In the lab, unstrained Pt2Al3 (Ni2Al3 type, P-3m1) shows a = 4.207, c = 5.173 Å (powder XRD with LaB6 standard). In the lab, unstrained Pt2Al3 (phase not stated) shows a density of 9.862 g/cm³ (phase stable below 1794 K, X-ray). GGA-PBEsol gives Pt2Al3 (P-3m1) (+1% uniaxial strain along [0001]) a lattice constant a of 4.192 Å, a lattice constant c of 5.239 Å, a density of 9.812 g/cm³, a mean distance to the nearest neighbour of 2.528 Å, a shortest distance from Pt to its first shell of neighbours of 2.518 Å and a longest distance from Pt to its first shell of neighbours of 2.979 Å.

GGA-PBEsol predicts that NiTiGe half-Heusler has a hole mass (harmonic mean over directions) of 0.877 m_e, a shear modulus (Hill average) of 90.42 GPa, a Young's modulus (Hill average) of 228.3 GPa, an elastic constant C11 of 263.9 GPa and an elastic constant C12 of 108.3 GPa.

LDA predicts that ZnHg₂Te₃ (P3m1, #156) has a volume of 31.0 Å³/atom.

LDA gives α-Zr₂N₂S (under biaxial strain of +1% in the (0001) plane) an electron effective mass of 0.44 m_e.

LDA gives Na₄IF₃ (Pm3̄m, #221) a calculated band gap of 4.43 eV.

r²SCAN gives MoTiC (R3m, #160) (in the TiTaC lattice) a mean distance to the nearest neighbour of 2.129 Å and a mean distance from the Mo site to its 3 nearest neighbours of 2.124 Å.

GGA-PBEsol gives AlIn₂N₃ (P3̄m1, #164) an elastic constant C33 of 423.6 GPa, an elastic constant C44 of 110.8 GPa, a Poisson's ratio (Hill average) of 0.257, a longitudinal speed of sound in a polycrystal of 6.934 km/s, a transverse speed of sound in a polycrystal of 3.967 km/s and an elastic Debye temperature of 588.3 K.

PET-OMAD-S (machine-learned potential) gives rock-salt CaSe (Fm3̄m, #225) (2 GPa) a shear modulus (Hill average) of 35.47 GPa, a Young's modulus (Hill average) of 88.57 GPa, an elastic constant C11 of 136.0 GPa, an elastic constant C12 of 20.06 GPa, an elastic constant C44 of 25.24 GPa and a Poisson's ratio (Hill average) of 0.248.

GGA-PBE predicts that rock-salt TaC (Fm3̄m, #225) (under biaxial strain of +1% in the (001) plane) has a lowest optical phonon at the zone centre (negative if imaginary) of 505.5 cm⁻¹.

GGA-PBEsol gives AlBP₂ (P3m1, #156) (under biaxial strain of +1% in the (112̄0) plane) a strain normal to the (11-20) plane of -0.442 %.

In the lab, SrO (Fm-3m) at ambient pressure shows a band gap of 5.8 eV. GW (G₀W₀@PBE) gives rock-salt SrO (Fm-3m) (at 3 GPa) a calculated band gap of 4.89 eV.

r²SCAN predicts that ordered Sn₀.₅Si₀.₅O₂ (I4̄, #82) has a lattice constant a of 5.251 Å, a lattice constant c of 7.780 Å, a density of 3.264 g/cm³, a mean distance to the nearest neighbour of 1.677 Å, a shortest distance from Si to its first shell of neighbours of 1.625 Å and a longest distance from Si to its first shell of neighbours of 1.625 Å.

As measured, unstrained Mg2Sn (Fm-3m) has a volume of 25.80 Å³/atom (diffraction). r²SCAN predicts that antifluorite Mg2Sn (Fm-3m) (+2% biaxial strain in the (001) plane) has a volume of 26.5 Å³/atom.

In the lab, ScAuSn (F-43m) at ambient pressure shows a volume of 22.04 Å³/atom (diffraction). LDA predicts that half-Heusler ScAuSn (F-43m) (at 1.5 GPa) has a volume of 21.1 Å³/atom.

In experiments on Cu (Fm-3m), the volume is 11.81 Å³/atom (diffraction). r²SCAN predicts that Cu has a volume of 11.4 Å³/atom.

GGA-PBEsol gives BInN₂ (I4̄2d, #122) a lowest optical phonon at the zone centre (negative if imaginary) of 180.0 cm⁻¹, a mean electronic relative permittivity of 7.061, a mean lattice thermal conductivity at 300 K of 26.86 W/(m K), a lattice thermal conductivity across the c axis at 300 K of 29.63 W/(m K), a mean lattice thermal conductivity at 300 K with a single isotope of each element of 27.13 W/(m K) and a long-wavelength refractive index (mean over directions) of 2.657.

GGA-PBE gives In₂AsN (P4̄m2, #115) a volume of 22.0 Å³/atom.

GFN1-xTB (tight binding) predicts that zinc-blende AlP (ε_[001] = -1%, uniaxial) has a volume of 21.4 Å³/atom.

SevenNet-0 (machine-learned potential) gives ordered In₀.₅Ga₀.₅N (P4̄m2, #115) (ε_[001] = -2.4%, uniaxial) a volume of 13.8 Å³/atom.

As measured, InN (P63mc) has a volume of 15.39 Å³/atom (diffraction). revPBE+D3(BJ) predicts that InN has a volume of 15.7 Å³/atom.

r²SCAN predicts that ordered Mo₀.₅W₀.₅Al₃ (P4/mmm, #123) has a calculated band gap of 0.00 eV.

LAK predicts that SnGe4Pb (I-4m2) has a density of states within about 0.2 eV of the Fermi level of 0.064 states/eV per atom.

PET-OMAD-S (machine-learned potential) predicts that MgAlSi (P4/nmm) has a formation energy of -0.02 eV/atom.

HSE06@PBE gives Ca₃AsCl₃ (Pm3̄m, #221) a calculated band gap of 2.83 eV.